DFT results

| crystal | symmetry | case | functional | remark | result | expt. |
|---|---|---|---|---|---|---|
| Cs1 H2 Rb1 | P4/mmm | +1.2% biaxial strain in the (110) plane | AM05 | - | energy relative to the unstrained cell 0.592 meV/atom; mean in-plane stress, positive in tension 0.304 GPa | - |
| Br1 I1 K1 Rb1 | P4/mmm | +1.6% biaxial strain in the (110) plane, other dimensions held | DFT-PBEsol | - | mean distance to the nearest neighbour 3.459 Å; shortest distance from K to its first shell of neighbours 3.459 Å; longest distance from K to its first shell of neighbours 3.573 Å | - |
| C10H2F4O2S | P-1 | - | r²SCAN+D4 | - | volume 12 Å³ per atom | volume 11.88 Å³/atom (120 K, diffraction) |
| Pd2Ge2TeSe | P21 | - | PET-OMat-S (machine-learned potential) | - | volume 20 Å³ per atom | - |
| Ti4 W5 | P-3m1 | - | HSE03 | - | volume 16 Å³ per atom | - |
| Y2CoMnCSi2 | Cm | -1% uniaxial strain along [001] | DFT (r2SCAN) | - | volume 15 Å³ per atom | - |
| TaAl8 | I4/mmm | on the lattice of CrAl8 | hybrid DFT (HSE06) | - | calculated band gap 0.0 eV | - |
| Ag1 As1 F4 | Pmn21 | on the lattice of AgSbF4 | AM05 | - | mean electron effective mass 0.75 electron masses | - |
| Ag3 As1 S4 | Pmn21 | +1% biaxial strain in the (100) plane | hybrid DFT (HSE06) | - | longest distance from Ag to its first shell of neighbours 2.608 Å; strain normal to the (100) plane -1.126 % | - |
| WSe2 | P-6m2 | - | DFT (r2SCAN) | doubtful | hole mass (harmonic mean over directions) 1.094 m_e | WSe2 (single layer, P63/mmc): hole mass 0.54 m_e (monolayer, film, ARPES) |
| NbZrCoSi2 | C2/m | - | MS-PBEl | - | density of states within about 0.2 eV of the Fermi level 0.467 states/eV per atom | - |
| As1 In4 N2 Sb1 | P-4m2 | +1.5% uniaxial strain along [100] | optB88-vdW | - | density of states within about 0.2 eV of the Fermi level 0.248 states/eV per atom | - |
| Ag1 Pt4 U1 | F-43m | - | rVV10 | doubtful: the cells may be in different spin or electronic states, so their differences needn't come from the stated change | formation energy -0.5 eV per atom | - |
| Cr2AuSe4 | Fd-3m | spins parallel | DFT (LDA) | - | net magnetic moment 0.7 μB per atom | - |
| B2 Co2 Sr1 | Fddd | - | DFT-PBEsol | - | volume 13 Å³ per atom | - |
| V4Mo3Ni | P4/mmm | - | PET-OMat-S (machine-learned potential) | - | shear modulus (Hill average) 51.08 GPa; Young's modulus (Hill average) 141.6 GPa; elastic constant C11 319.2 GPa; elastic constant C12 165.5 GPa; elastic constant C13 141.1 GPa; elastic constant C33 322.9 GPa | - |
| L12 Cu3Ag | Pm-3m | - | RPA@r²SCAN | doubtful: it includes the strain energy of another functional's geometry | formation energy 0.1 eV per atom | - |
| Ga4Fe4N | I4/mmm | - | hybrid DFT (HSE06) | doubtful: it includes the strain energy of another functional's geometry | formation energy 0.4 eV per atom | - |
| Ag1 F4 Pd1 | C2/m | - | DFT (r2SCAN) | - | elastic Debye temperature 208.4 K | - |
| BaYPdNiO5 | P4mm | - | DFT-PBEsol | - | density of states within about 0.2 eV of the Fermi level 0.293 states/eV per atom | - |
| Hf1 Re3 S4 Te4 | R3m | - | hybrid DFT (HSE06) | - | calculated band gap 0.0 eV | - |
| Ac2 I2 Si1 | P-3m1 | -2% biaxial strain in the (0001) plane | rev-vdW-DF2 | - | volume 40 Å³ per atom | - |
| Al5 Ta1 Ti4 | P4/mmm | - | DFT (LDA) | - | reflectance at 589 nm 51.74 %; refractive index at 589 nm 3.092; extinction coefficient at 589 nm 2.981; refractive index at 193 nm 1.785; extinction coefficient at 193 nm 2.870 | - |
| B3 Ga2 N5 | Cm | -1.5% biaxial strain in the (010) plane | hybrid DFT (HSE06) | - | lattice constant a 9.019 Å; lattice constant b 2.785 Å; lattice constant c 6.820 Å; density 5.295 g/cm³; mean distance to the nearest neighbour 1.617 Å; shortest distance from N to its first shell of neighbours 1.519 Å | - |